Simulation summary

Crystal  Symmetry  System  Functional  Remark  Maximum zone-center phonon frequency (no LO-TO splitting) [cm-1]  lab value
PbGe8Si3  No. 156  -  r2SCAN  without LO-TO splitting  390  -
SnSi3  P-4m2  -  PBEsol  without LO-TO splitting  455  -
Cs2PbF6  No. 164  under 4.5 GPa pressure  PBEsol  without LO-TO splitting  507  -
Sn3C5  No. 215  -  PET-OMat-S (machine-learned potential)  without LO-TO splitting  710  -
Sr2CaO3  No. 164  ε_biax = -1% in the (0001) plane  r2SCAN  without LO-TO splitting  487  -
Ga3NAs2  No. 156  -  LDA  without LO-TO splitting  578  -
tetragonal lead titanium oxide  No. 99  shear strain of +2.25% between the [001] and [100] directions  r2SCAN  without LO-TO splitting  741  unstrained PbTiO3 (tetragonal perovskite, P4mm): highest zone-centre phonon = 626.8 cm⁻¹ (ceramic, 300 K, unpolarised Raman)
MgCd2Se3  No. 186  -  PBEsol  without LO-TO splitting  304  -